formula, symmetry, system, functional, remark, result, expt.
CuAu-I ordered InGaAs2, P-4m2, +3% uniaxial strain along [110], AM05, -, strain energy 4.202 meV atom⁻¹; σ_uniaxial (tensile > 0) 1.871 GPa, -
Ti₄CdAlC₂, "P-6m2, No. 187", (10-10) plane strained biaxially by -0.8%, PBEsol, -, V/N 13.9 Å³ per atom, -
Eu₂IrRhGe₂, "Pmc2₁, No. 26", -, PBE+U, -, formation energy per atom -0.61 eV/atom, -
CoCuSi₄, "R-3m, No. 166", at a pressure of 2 GPa, PBEsol, -, electronic DOS in a window of about ±0.2 eV centered on the Fermi energy 0.270 states/eV per atom, -
defect chalcopyrite zinc indium telluride, -, -, HSE06@PBE, -, calculated electronic band gap 1.58 eV, "band gap = 1.4 eV (indirect, photoconductivity)"
HfZrN2, P-6m2, -, vdW-DF-C09, -, V/N 11.7 Å³ per atom, -
O3-NaScO2, R-3m, -2.4% uniaxial strain along [0001], PBE, -, lowest zone-centre optic mode frequency (negative when imaginary) 172.7 cm⁻¹, -
mercury thiogallate, "Ama2, No. 40", -, PBE+D3, doubtful: it includes the strain energy of another functional's geometry, energy relative to the ordered I-4 structure 53.89 meV atom⁻¹, -
zirconium monocarbide, "P6₃/mmc, No. 194", initial symmetry P63/mmc, PBEsol, -, electronic DOS in a window of about ±0.2 eV centered on the Fermi energy 0.157 states/eV per atom; mean Fermi velocity ⟨vF⟩ 6.490 10⁵ m/s; relative energy (rocksalt phase = 0) 159.8 meV atom⁻¹, -
BaSb₂, "P2₁/m, No. 11", "ε_[010] = -3%, uniaxial", PBEsol, doubtful, electronic DOS in a window of about ±0.2 eV centered on the Fermi energy 0.136 states/eV per atom, -
Ba2LaAg3O6, P4/mmm, +3% biaxial strain in the (110) plane, PBEsol, -, "strain energy 11.42 meV atom⁻¹; average in-plane normal stress (+ tensile, − compressive) 3.568 GPa", -
Ag₃CuAu₂Sn₂, "Amm2, No. 38", -, PBEsol, -, formation energy per atom -0.04 eV/atom, -
CuInW₂O₈, "C2/c, No. 15", (100) plane strained biaxially by -1.2%, PET-OMAD-S (machine-learned potential), -, "strain energy 2.010 meV atom⁻¹; average in-plane normal stress (+ tensile, − compressive) -2.372 GPa", -
CsBa₂Br₅, "I4/mcm, No. 140", -, PBE, -, "density 4.126 g/cc; mean nearest-neighbor separation 3.328 Å; lattice constant a 9.095 Å; c-axis lattice parameter 15.70 Å; ⟨dNN⟩ (Ba site, 8-fold coordination) 3.366 Å", "CsBa2Br5 (P21/c): density = 4.48 g/cm³ (single crystal, Eu-doped)"
Y2ScBN4, Cm, -, MACE-MPA-0 (machine-learned potential), -, formation energy per atom -1.31 eV/atom, -
Ni₄Bi₃Sb, "P-6m2, No. 187", "ε_[1-100] = +1.5%, uniaxial", PBEsol, -, lattice constant a 4.092 Å; c-axis lattice parameter 10.28 Å; density 11.06 g/cc; mean nearest-neighbor separation 2.602 Å; shortest Sb–X distance (X in the first shell) 2.646 Å; first-shell Sb bond distance (max.) 2.663 Å, -
GaAlN₂O₈, "C2, No. 5", (001) plane strained biaxially by +1.6%, HSE06@PBE, -, calculated electronic band gap 6.19 eV, -
YPb₃, "Pm-3m, No. 221", lattice parameters set to CaPb₃ values, vdW-DF-cx, without LO-TO splitting, highest optical phonon frequency at Γ 113 cm⁻¹, -
WSSe, "R3m, No. 160", -, PBE+D3(BJ), -, lowest zone-centre optic mode frequency (negative when imaginary) 201.7 cm⁻¹, -
epsilon-FeSi, P213, -, PET-MAD-S 1.6+D3(BJ) (machine-learned potential), without LO-TO splitting, highest optical phonon frequency at Γ 478 cm⁻¹, "highest zone-centre phonon = 454 cm⁻¹ (cubic B20, single crystal, 4 K, far-infrared reflectivity)"
C15 ThRu₂, -, "biaxially strained by +2% in the (001) plane, cell otherwise fixed", CHGNet 0.3.0 (machine-learned potential), -, lowest zone-centre optic mode frequency (negative when imaginary) -82.12 cm⁻¹, -
Ba2TiSnO6, Fm-3m, +2.25% biaxial strain in the (110) plane, PBE, -, lowest zone-centre optic mode frequency (negative when imaginary) 100.0 cm⁻¹; average high-frequency dielectric constant 5.431; directionally averaged long-wavelength refractive index 2.331, -
MgHgSeTe, "P3m1, No. 156", -, r²SCAN, -, V/N 31.0 Å³ per atom, -
AgSn2, Fm-3m, -, PET-OMAD-S (machine-learned potential), -, V/N 24.8 Å³ per atom, -